Calculated properties

DFT-HSE06 gives Mn2GaC in No. 194 (using the Mo2GaC cell parameters) (remark: without LO-TO splitting) a highest phonon wavenumber at q = 0 (without LO–TO splitting) of 508 cm-1.
DFT-PBEsol predicts that V4InGeN2 in No. 187 has a bulk elastic modulus of 188 GPa.
DFT-PBEsol predicts that Mg2Sc6N in No. 225 has a bulk elastic modulus of 66 GPa.
r2SCAN+D3(BJ)-ATM gives Ca4Au2AsP in P2/m a cell volume per atom of 26.5 Å3/atom.
DFT-r2SCAN gives wurtzite-stannite Cu2CdSiS4 a first-shell Cu bond distance (max.) of 2.320 Å.
DFT-r2SCAN predicts that YNi2Cu4 in No. 139 has a ΔEf of -0.14 eV/atom.
DFT-PBEsol gives MgSn5 in No. 189 (uniaxially strained by +1.5% along [0001]) (remark: doubtful) a strain energy per atom of 1.345 meV/atom.
DFT-PBEsol predicts that ordered Ba0.2Sr0.8O in No. 12 has a bulk elastic modulus of 89 GPa.
DFT-HSE06 gives MgMoO4 in No. 14 a cell volume per atom of 26.5 Å3/atom. In experiments on MgMoO4 (C2/m), the volume is 13.23 Å³/atom (293 K, diffraction).
DFT-r2SCAN predicts that VNi in No. 123 (remark: without LO-TO splitting) has a highest phonon wavenumber at q = 0 (without LO–TO splitting) of 286 cm-1.
EV93 gives CdHgC4N4Se2S2 in No. 5 (remark: doubtful) a hole eff. mass (directional harmonic avg.) of 2.684 m0.
DFT-r2SCAN predicts that Sc3In2GaN6 in No. 10 has a ΔEf of -1.05 eV/atom.